Calculated properties

Mo5Ge3 (space group I4/mcm, tetragonal); r2SCAN; bulk modulus B: 231 GPa
Hf4ZrN5 (space group I4/m, tetragonal); r2SCAN; bulk modulus B: 279 GPa
Pd2InGa (space group P63/mmc); r2SCAN; bulk modulus B: 128 GPa
Zr3Zn2O (space group P4_132, cubic); r2SCAN; modulus of elasticity in shear: 73 GPa; E-modulus: 185 GPa
CaV4O6 (space group C2/c); r2SCAN+U; modulus of elasticity in shear: 96 GPa; E-modulus: 244 GPa
Bi3TeS2 (space group P-3m1); r2SCAN+D4, with independent particles; optical constant k of the film at 193 nm: 1.43; real part of the film's complex refractive index at 193 nm: 0.78
Hg2SnSiP4 (space group I-4), (101) surface; r2SCAN (remark: may be polar); specific surface energy: 0.6 J/m²
MgTi3N (space group Pm-3m); isotropic Eliashberg theory in r2SCAN; superconducting critical temperature Tc (isotropic Migdal–Eliashberg, r2SCAN, with any spin–orbit coupling correction): 0.1 K
(100)-oriented Ba2Sr2CaTi5O15 surface (space group Amm2, orthorhombic); r2SCAN; specific surface energy: 1.1 J/m²
In4Sb2S9 (space group P-3c1, trigonal); r2SCAN; density: 4.68 g/cm3; formation energy ΔEcp relative to the most competing phases: 82 meV atom⁻¹; cohesive energy per atom: 3.29 eV atom⁻¹
Cs2PtS2 (space group Immm); r2SCAN+rVV10; total magnetic moment per atom: 0.0 Bohr magnetons per atom
InGa4 (space group Imma, orthorhombic); r2SCAN; density: 6.55 g/cm3; formation energy ΔEcp relative to the most competing phases: 141 meV atom⁻¹; cohesive energy per atom: 2.61 eV atom⁻¹; density of states at the Fermi energy: 0.43 per eV per atom
CaGaTi(PO4)3 (space group R3c, rhombohedral), temperature: 300; r2SCAN+U; phonon thermal conductivity in the c direction at 300 K from the BTE with r2SCAN+U force constants: 1.70 W/(m·K)
MgCdGe2P4 (space group I-4, tetragonal); strained cells' stresses (r2SCAN+rVV10); P-wave modulus (AMSET input): 124 GPa
α-ZnP2O6 (space group C2/c, monoclinic), window: 770 1250; HSE06; HSE06 frequency of the strongest IR mode between 770 and 1250 cm⁻¹: 911 cm⁻¹; intensity of the strongest IR band between 770 and 1250 cm⁻¹ (HSE06): 1524 km/mol per formula unit; volume-normalised total infrared band strength in the range 770–1250 cm⁻¹ at the HSE06 level: 28.25 km/mol per Å³; integrated intensity of the most intense infrared peak in the 770–1250 cm⁻¹ range as a percentage of the full-spectrum total (HSE06): 23 %; ω_max(Γ) in HSE06 without LO-TO splitting: 1276 cm⁻¹
(112)-oriented AgMgGaTe3 surface (space group Cm, monoclinic); r2SCAN; specific surface energy: 0.3 J/m²
EuY2O4 (space group Fd-3m, cubic); r2SCAN; ΔHf: -3.6 eV atom⁻¹
(001)-oriented Li4BiFeTe2O12 surface (space group P1, triclinic); r2SCAN; specific surface energy: 1.0 J/m²
Bi2Ga4O9 (space group P2_12_12, orthorhombic); HSE06; calculated minimum direct band gap: 4.23 eV; calculated Eg^SOC: 4.02 eV [measured: Bi2Ga4O9 (Pbam): band gap = 2.75 eV (powder)]
anatase TiO2; r2SCANh; high-frequency dielectric constant: 5.55; lowest optical phonon frequency ω_opt(Γ): 142 cm⁻¹; maximum zone-center phonon frequency with LO-TO splitting: 882 cm⁻¹ [measured: electronic permittivity = 6.25 (anatase, single crystal, from square of refractive index)]
Cd3CoFe8O16 (space group P-4m2, tetragonal); r2SCAN+U; modulus of elasticity in shear: 55 GPa; E-modulus: 150 GPa
(010)-oriented Ba3ZnO4 surface (space group Pnma, orthorhombic); r2SCAN+rVV10; specific surface energy: 0.7 J/m²
ScHfN2 (space group P63/mmc), (10-11) surface; r2SCAN; specific surface energy: 2.1 J/m²
Ir2TiAl (space group I4/mmm, tetragonal); G₀W₀@r2SCAN; inelastic lifetime τ of 2 eV electrons in the G0W0 approximation: 6.9 fs; hot-electron inelastic mean free path at 2 eV calculated with G0W0: 1.9 nm; hot-electron inelastic mean free path at 5 eV calculated with G0W0: 1.2 nm; hot-hole lifetime at 2 eV (G0W0): 12.6 fs; hole IMFP at 2 eV (G0W0): 5.7 nm